Calculated properties

Q: What does HISS give for orthorhombic PbCsBr3 (cell and ions relaxed in r2SCAN+rVV10)?
A: The calculated band gap is 2.9 eV.

Q: What does HSE06+D3 give for Na2Zn3Se4O12 (C2/c, monoclinic)?
A: The calculated band gap is 5.2 eV.

Task: estimate the BLYP result for cubic Laves phase Cr2Nb.
Answer: spin moment of Nb 0.00 μB and spin moment of Cr 0.00 μB

In the lab, Zr2Ni (I4/mcm) shows a volume of 18.32 Å³/atom (diffraction).
Task: estimate the BLYP result for C16 Zr2Ni (I4/mcm).
Answer: volume 19 Å³ per atom

When CaCO3 (R-3c) is measured, the volume is 12.25 Å³/atom (diffraction).
Q: What does HSEsol give for calcite (CaCO3)?
A: The volume is 12 Å³ per atom.

Q: What does MS2 give for NbSe3 (P21/m)?
A: The elastic constant C33 is 84.2 GPa, the elastic constant C44 is 33.0 GPa and the elastic constant C66 is 10.0 GPa.

As measured, Ta2Mn3O8 (I41/a) has a volume of 11.81 Å³/atom (100 K, diffraction).
Q: What does B3LYP give for Ta2Mn3O8 (I4_1/a, tetragonal)?
A: The volume is 12 Å³ per atom.

Experiment gives IrY (Pm-3m) a formation enthalpy of -132 kJ/mol (powder, direct synthesis calorimetry at 1473 K).
Task: estimate the B3LYP result for CsCl-type IrY.
Answer: formation energy -1.1 eV per atom